Calculated properties

rhombohedral LaFe2Si (R3m, rhombohedral) | PBEsol | V/N 17 Å³/atom
cubic Co6BSn2 (Fm-3m, cubic) | BEEF-vdW | V/N 12 Å³/atom
monoclinic Sr4Ni8GaSiGe2 (Pm, monoclinic) | r²SCAN | V/N 19 Å³/atom
monoclinic Tl5F3Br2 (C2/m, monoclinic) | r²SCAN | V/N 29 Å³/atom
orthorhombic La4H3FCl8 (Imm2, orthorhombic) | HSE06+D3 | V/N 24 Å³/atom
monoclinic ordered RuSi0.5Ge0.5 (P2_1, monoclinic) | r²SCAN | V/N 14 Å³/atom
hexagonal TiNiGa (P-62m, hexagonal) | SevenNet-0 (machine-learned potential) | V/N 14 Å³/atom [expt.: volume = 14.08 Å³/atom (diffraction)]
monoclinic MgMoO4 (C2/c, monoclinic) | rVV10 | V/N 12 Å³/atom [expt.: MgMoO4 (C2/m): volume = 13.23 Å³/atom (293 K, diffraction)]
monoclinic NiPdIr4Si4 (C2/m, monoclinic) | BEEF-vdW | V/N 14 Å³/atom
trigonal CsKNaP (P-3m1, trigonal) | PBEsol | V/N 34 Å³/atom
orthorhombic VRh2 (Fmmm, orthorhombic) | PBEsol (remark: doubtful: it relaxed to a cell whose proportions differ from the given one's by over 8%) | V/N 13 Å³/atom
orthorhombic Ca3Zn2Cd2 (Immm, orthorhombic) | HSE06 | V/N 27 Å³/atom
MnAg7AuCu2 (Cm) | PBEsol | V/N 16 Å³/atom
monoclinic NpSeO5 (P2_1/m, monoclinic) | rVV10 | V/N 15 Å³/atom [expt.: volume = 15.07 Å³/atom (296 K, diffraction)]
monoclinic W3Se5Te (Cm, monoclinic) | r2SCAN+D3(BJ) | V/N 21 Å³/atom
orthorhombic CrFe4Al6 (Immm, orthorhombic) | MACE-MPA-0 (machine-learned potential) | V/N 13 Å³/atom
tetragonal CaNiAgGe (P4/nmm, tetragonal) | r²SCAN | V/N 20 Å³/atom
rhombohedral ScPO3 (R3m, rhombohedral) | SevenNet-0 (machine-learned potential) | V/N 14 Å³/atom
tetragonal Hg2MgZnSe4 (I-4, tetragonal) | PET-OMat-S (machine-learned potential) | V/N 28 Å³/atom
tetragonal HfZrAg (P4/mmm, tetragonal) | PBEsol | V/N 20 Å³/atom
trigonal Ta2CrS6 (P-31m, trigonal) | rev-vdW-DF2 | V/N 19 Å³/atom
triclinic Al2Se2S (P1, triclinic) | PET-MAD-S 1.6 (machine-learned potential) | V/N 24 Å³/atom
HgZn4SeTe4 (Cm) | PBEsol | V/N 28 Å³/atom
monoclinic Cs3IrF6 (C2/m, monoclinic) | PBEsol | V/N 21 Å³/atom